Formula, Space group, System, Theory, Remark, Result, experimental value
Cu₂TlTe₂, I4/mmm, -, DFT-PBEsol, -, E_form -0.12 eV/atom, "formation enthalpy = -94.3 kJ/mol (298 K, EMF)"
BeOs₂Si, -, "(110)-oriented slab, thickness t ≈ 8 Å (ordered-cell indices), Cd substitution at the outermost Be sites", DFT-PBEsol, -, mean NN distance 2.473 angstrom; vertical height h between the lowest and highest atoms 8.227 angstrom; nearest-neighbor distance between a substituted site and the rest of the film 2.765 angstrom, -
ordered Ga₀.₅Al₀.₅P, P1, "substitutional Ge on the Ga site (Ge(Ga)) (site 1 of 4), 1-in-8 replacement", DFT (LDA), -, substitutional energy 1.46 eV, -
Al2PAs, R-3m, "neutral P-on-Al antisite, 52-atom cell, from the pure elements", DFT (LDA), doubtful: it includes the strain energy of another functional's geometry, formation enthalpy 1.01 eV, -
Cu₂ZnPbS₄, I4̄, "(100)-oriented surface, 11.1 Å thick film", DFT-PBE, -, mean NN distance 2.290 angstrom; distance between the top and bottom atomic planes of the slab 11.05 angstrom; separation of the closest pair of atoms 2.124 angstrom, -
Sr2TlAsI2, P-6m2, "neutral As vacancy, under +0.75% of biaxial strain in the (0001) plane (on the ordered crystal's own axes), 24-atom cell", DFT-PBE, doubtful, total magnetization of the cell 1 μB, -
hexagonal Pd₂Si, -, "(101̄0)-oriented surface, 5.6 Å thick film", DFT (LDA), -, surface formation energy 1.92 J m⁻², -
wurtzite ZnSe, P63mc, "(10-10) surface, 10.3 Å film", DFT-PBEsol, -, surface formation energy 0.36 J m⁻², "ZnSe (F-43m): surface energy = 0.6 J/m² ((110) face, fracture energy, fracture experiments)"
ordered Ga₀.₅Al₀.₅As, Cm, "neutral As vacancy (V(As)) (site 2 of 4), biaxial ε∥ = -0.8% in (100) ({0001} in hexagonal indices), 32 atoms/cell", DFT-PBEsol, -, average outward displacement of the defect's nearest neighbors -0.190 angstrom; max. displacement of host atoms 0.466 angstrom, -
K₄ZnCSe, R3m, -, MACE-MPA-0 (machine-learned potential), -, E_form 0.02 eV/atom, -
TaNbN, P3m1, "(11-20) surface, 6.2 Å film", DFT-r2SCAN, doubtful: it includes the strain energy of another functional's geometry, surface formation energy 2.77 J m⁻², -
wurtzite CdTe, P6₃mc, "(101̄0)-oriented surface, 12.1 Å thick film", DFT-PBE, -, IP 5.31 eV, CdTe (phase not stated): ionisation energy = 5.78 eV (photothreshold)
GaTaO₄, I4₁/amd, "(110)-oriented surface, 4.5 Å thick film", HSE06@PBE, -, electron affinity χ 5.03 eV, -
ordered Sn₀.₂₅Si₀.₂₅Ge₀.₅, R3m, "(112̄0)-oriented surface, 4.1-Å-thick slab passivated with hydrogen", WC, -, IP 4.96 eV, -
Li₃Ga₂, R3̄m, "(0001)-oriented surface, 9.2 Å thick film", DFT-PBEsol, -, distance between the top and bottom atomic planes of the slab 7.805 angstrom, -
TaNbC, P3m1, "substitutional Hf on the Nb site (Hf(Nb)), doped with 11.1% hafnium", DFT-PBE, -, lattice parameter a 3.134 angstrom; c 4.992 angstrom; mean dopant-site bond length (CN = 3) 2.256 angstrom; volumetric strain based on volume per atom 0.622 %, -
Fe₂S₃, R3̄c, -, DFT (LDA), doubtful, D(E) averaged from about 0.2 eV below to about 0.2 eV above EF 0.399 states/eV per atom, -
vacancy-ordered double perovskite Cs2TeCl6, Fm-3m, "(111) surface, 12.5 Å film", DFT-HSE06, -, calculated band-gap energy 3.67 eV, "bulk Cs2TeCl6 (Fm-3m): optical gap = 2.51 eV (powder, optical absorption edge)"
MgCdZnTe3, Imm2, -, LDA+U, -, electron effective mass 0.11 m0, -
K4ZnP2, R-3m, "S substituting for P, 1 in 8", DFT-r2SCAN, doubtful, total magnetization of the cell 0.126 μB; largest atomic spin magnetic moment 0.004 μB, -
FeTaO4, P21/c, -, DFT-PBE, -, lattice parameter a 5.623 angstrom; unit-cell edge length b 4.744 angstrom; c 5.632 angstrom, -
ZrSiO4, I41/amd, "(110) surface, 4.6 Å film", HSE06@PBE, -, calculated band-gap energy 6.02 eV, bulk ZrSiO4 (I41/amd): band gap = 7.1 eV (estimate from synchrotron-excited luminescence spectra)
zinc-blende MgSe, F-43m, "(110) surface, 4.2 Å film", DFT-PBEsol, -, IP 6.47 eV, -
WC-type NbN, P-6m2, "(11-20) surface, 8.9 Å film", PW91, doubtful: it includes the strain energy of another functional's geometry, surface formation energy 2.86 J m⁻², -